Calculated properties

[rVV10] In2Al4N3Sb3 (space group No. 156): electronic density of states near the Fermi level (within about 0.4 eV) = 0.283 states/eV per atom
[GGA-PBE] Sr2RuO4 (space group Fmmm), on the lattice of Ca2RuO4 (remark: doubtful: the cell's symmetry or starting geometry may have kept it from a lower structure): electronic density of states near the Fermi level (within about 0.4 eV) = 0.375 states/eV per atom
[LAK] MnSb (manganese monoantimonide) (space group No. 63): electronic density of states near the Fermi level (within about 0.4 eV) = 0.445 states/eV per atom, highest spin moment of any atom = 3.297 μ_B; vs experiment: MnSb (P63/mmc): ordered moment 3.3 μB (powder, for Mn, 293 K, form factor extrapolated to H = 0, neutron diffraction)
[r²SCAN] Ni3CdGe4O8 (space group No. 6) (remark: not the ground state): electronic density of states near the Fermi level (within about 0.4 eV) = 0.129 states/eV per atom, spin polarisation near the Fermi level = -82.16 %, highest spin moment of any atom = 1.614 μ_B
[r²SCAN] Mo3WSi8 (space group No. 71), +1% (010) biaxial strain: electronic density of states near the Fermi level (within about 0.4 eV) = 0.092 states/eV per atom, energy relative to the unstrained structure = 4.018 meV atom⁻¹, average in-plane normal stress (+ tensile, − compressive) = 4.904 GPa
[vdW-DF-cx] W3MoGeSi7 (space group No. 6), -3% biaxial (010) strain at constant perpendicular cell length: electronic density of states near the Fermi level (within about 0.4 eV) = 0.112 states/eV per atom
[GGA-PBE] NbV3O8 (space group No. 65), applied [001]–[100] shear of +2.25%: electronic density of states near the Fermi level (within about 0.4 eV) = 0.453 states/eV per atom, spin polarisation near the Fermi level = 92.52 %, highest spin moment of any atom = 1.352 μ_B, energy relative to the unstrained structure = 1.817 meV atom⁻¹, shear stress = 2.451 GPa
[GGA-PBE] spinel magnesium ferrite (remark: not the ground state): electronic density of states near the Fermi level (within about 0.4 eV) = 0.575 states/eV per atom, spin polarisation near the Fermi level = 2.16 %, highest spin moment of any atom = 3.906 μ_B; vs experiment: ordered moment 2.48 μB (spinel, for Fe, Fe3+ on octahedral B site, 14 mol% Mg on A sites, neutron diffraction)
[TPSS] ZrTiSi4 (space group No. 59), +3% biaxial (010) strain at constant perpendicular cell length: electronic density of states near the Fermi level (within about 0.4 eV) = 0.300 states/eV per atom
[AM05] Pd2Si (dipalladium silicide) (space group No. 58): electronic density of states near the Fermi level (within about 0.4 eV) = 0.429 states/eV per atom
[r²SCAN] Mo3SnTe8 (space group P-6m2): electronic density of states near the Fermi level (within about 0.4 eV) = 0.204 states/eV per atom
[rev-vdW-DF2] Ta4WN4Cl4 (space group No. 156): electronic density of states near the Fermi level (within about 0.4 eV) = 0.522 states/eV per atom
[r²SCAN] Mg2Pt (space group No. 180), -1% (10-10) biaxial strain: electronic density of states near the Fermi level (within about 0.4 eV) = 0.326 states/eV per atom, energy relative to the unstrained structure = 1.979 meV atom⁻¹, average in-plane normal stress (+ tensile, − compressive) = -1.734 GPa
[GGA-PBE] Si8C7Ge (space group No. 6), +2% (100) biaxial strain: electronic density of states near the Fermi level (within about 0.4 eV) = 0.073 states/eV per atom, energy relative to the unstrained structure = 10.77 meV atom⁻¹, average in-plane normal stress (+ tensile, − compressive) = 7.365 GPa
[GGA-PBE] Cr4GaS8 (space group No. 216) (remark: doubtful): electronic density of states near the Fermi level (within about 0.4 eV) = 0.300 states/eV per atom, spin polarisation near the Fermi level = 91.01 %
[GGA-PBE] Pt3Fe (space group No. 123), +3.6% biaxial (001) strain at constant perpendicular cell length: electronic density of states near the Fermi level (within about 0.4 eV) = 1.056 states/eV per atom, highest spin moment of any atom = 3.375 μ_B, energy relative to the unstrained structure = 52.43 meV atom⁻¹, average in-plane normal stress (+ tensile, − compressive) = 14.19 GPa; vs experiment: unstrained Pt3Fe (Pm-3m): ordered moment 3.3 μB (for Fe, neutron diffraction)
[LAK] Nb3VO8 (space group No. 65): electronic density of states near the Fermi level (within about 0.4 eV) = 0.239 states/eV per atom, spin polarisation near the Fermi level = 71.80 %, highest spin moment of any atom = 2.219 μ_B
[PW91] Hf2MoWSi8 (space group No. 21): electronic density of states near the Fermi level (within about 0.4 eV) = 0.298 states/eV per atom
[GGA-PBEsol] SnSi11 (space group No. 156), -2.25% (0001) biaxial strain: electronic density of states near the Fermi level (within about 0.4 eV) = 0.096 states/eV per atom, energy relative to the unstrained structure = 14.08 meV atom⁻¹, average in-plane normal stress (+ tensile, − compressive) = -4.774 GPa
[LDA] In8WSSe6 (space group No. 156): electronic density of states near the Fermi level (within about 0.4 eV) = 0.261 states/eV per atom
[GGA-PBE] NiSbS (space group P213): electronic density of states near the Fermi level (within about 0.4 eV) = 0.434 states/eV per atom
[GGA-PBE] Hf2ZrNbO8 (space group No. 25) (remark: doubtful): electronic density of states near the Fermi level (within about 0.4 eV) = 0.308 states/eV per atom
[r²SCAN] SnSi3 (space group No. 156), applied [11-20]–[0001] shear of +1.5%: electronic density of states near the Fermi level (within about 0.4 eV) = 0.140 states/eV per atom, energy relative to the unstrained structure = 0.642 meV atom⁻¹, shear stress = 0.590 GPa
[RPBE+SOC] Pu2C3-type diyttrium tricarbide, +2.25% (001) biaxial strain: electronic density of states near the Fermi level (within about 0.4 eV) = 0.364 states/eV per atom
[GGA-PBEsol] Fe2PtNi (space group No. 99), +1% uniaxial deformation along [001]: electronic density of states near the Fermi level (within about 0.4 eV) = 0.822 states/eV per atom, spin polarisation near the Fermi level = -43.00 %, highest spin moment of any atom = 2.749 μ_B, energy relative to the unstrained structure = 0.651 meV atom⁻¹, uniaxial stress (tension positive) = 1.995 GPa
[revPBE] WFe (space group No. 65), -2% uniaxial deformation along [001]: electronic density of states near the Fermi level (within about 0.4 eV) = 0.780 states/eV per atom, highest spin moment of any atom = 1.975 μ_B
[GGA-PBE] Mn3PtNi8 (space group No. 123), +3.6% biaxial (001) strain at constant perpendicular cell length: electronic density of states near the Fermi level (within about 0.4 eV) = 1.042 states/eV per atom, spin polarisation near the Fermi level = -15.66 %, highest spin moment of any atom = 3.540 μ_B, energy relative to the unstrained structure = 33.26 meV atom⁻¹, average in-plane normal stress (+ tensile, − compressive) = 11.53 GPa
[rSCAN] Ta2Si4C3Ge3 (space group No. 156): electronic density of states near the Fermi level (within about 0.4 eV) = 0.307 states/eV per atom
[r²SCAN+SOC] Ni11Ge2Te4 (space group No. 99), 4 GPa: electronic density of states near the Fermi level (within about 0.4 eV) = 0.663 states/eV per atom
[GGA-PBE] NiAs2 (space group Pa-3), on the lattice of PtAs2: electronic density of states near the Fermi level (within about 0.4 eV) = 0.414 states/eV per atom
[vdW-DF-C09] ZrTi3N4 (space group Cmmm): electronic density of states near the Fermi level (within about 0.4 eV) = 0.404 states/eV per atom
[SCAN] scheelite-type yttrium chromate(V), +2% biaxial (001) strain at constant perpendicular cell length: electronic density of states near the Fermi level (within about 0.4 eV) = 0.236 states/eV per atom, spin polarisation near the Fermi level = 99.99 %, highest spin moment of any atom = 1.012 μ_B